Computed values

CaAlBO4 (#82) was studied in r2SCAN meta-GGA, where its volume equals 11.7 Å³ per atom. Measurements on CaAlBO4 (Ccc2) find a volume of 12.89 Å³/atom (diffraction).
Within r²SCAN+U, LiMnSn2O6 (#12) is found to have a volume of 12.6 Å³ per atom.
Ca2ZnAl3 (#166) was studied in r2SCAN meta-GGA, where its volume equals 20.7 Å³ per atom.
Within r²SCAN+U, Cs3NiSiO5 (#11) is found to have a volume of 22.1 Å³ per atom.
Within HSEsol, Cs2SbBr6Cl (Fm-3m) is found to have a volume of 35.8 Å³ per atom.
Sc5Ni4Cd (#123) was studied in r2SCAN meta-GGA, where its volume equals 16.8 Å³ per atom.
NaPF6 (#148) was studied in r2SCAN meta-GGA, where its volume equals 12.6 Å³ per atom. In the lab, NaPF6 (Fm-3m) shows a volume of 13.79 Å³/atom (diffraction).
La2NiSb2 (#194) was studied in r2SCAN meta-GGA, where its volume equals 28.2 Å³ per atom.
PaCoGe (#216) was studied in r2SCAN meta-GGA, where its volume equals 19.0 Å³ per atom.
Within r2SCAN meta-GGA, CaHfN2 (#166) is found to have a volume of 13.0 Å³ per atom.
TaSbO3 (#12) was studied in r²SCAN+D4, where its volume equals 17.6 Å³ per atom.
Cu3Au-type VIr3 was studied in DFT (PBE), where its volume equals 14.1 Å³ per atom. In the lab, it shows a volume of 13.83 Å³/atom (diffraction).
NaYS4 (#125) was studied in r2SCAN meta-GGA, where its volume equals 20.8 Å³ per atom.
Within r2SCAN meta-GGA, ThMn2Al2 (#139) is found to have a volume of 19.9 Å³ per atom.
Within r2SCAN meta-GGA, alpha-OsP4 is found to have a volume of 15.5 Å³ per atom.
Ba2La2Cu2Tc2O11 (P4/mmm) was studied in r²SCAN+rVV10, where its volume equals 13.0 Å³ per atom.
K2CdO2 (#139) was studied in DFT (PBE), where its volume equals 22.4 Å³ per atom. Experimentally, K2CdO2 (Pbcn) has a volume of 19.20 Å³/atom (diffraction).
BaNiF6 (R-3) was studied in r²SCAN+rVV10, where its volume equals 12.8 Å³ per atom.
Within r2SCAN meta-GGA, ScCuSn (#160) is found to have a volume of 19.4 Å³ per atom.
NaAgMnCl4 (P2/m) was studied in r²SCAN+U+rVV10, where its volume equals 23.4 Å³ per atom.
Within r²SCAN+D4, P4Se4 (C2/c) is found to have a volume of 25.8 Å³ per atom.
Within r²SCAN+U, Mg2FeRuO6 (R3) is found to have a volume of 10.3 Å³ per atom.
Within DFT (PBE), SmPd2Al3 (#191) is found to have a volume of 18.1 Å³ per atom. Experiment gives SmPd2Al3 (P6/mmm) a volume of 17.76 Å³/atom (diffraction).
Within r2SCAN meta-GGA, Si3O4F4 (I-42d) is found to have a volume of 48.2 Å³ per atom.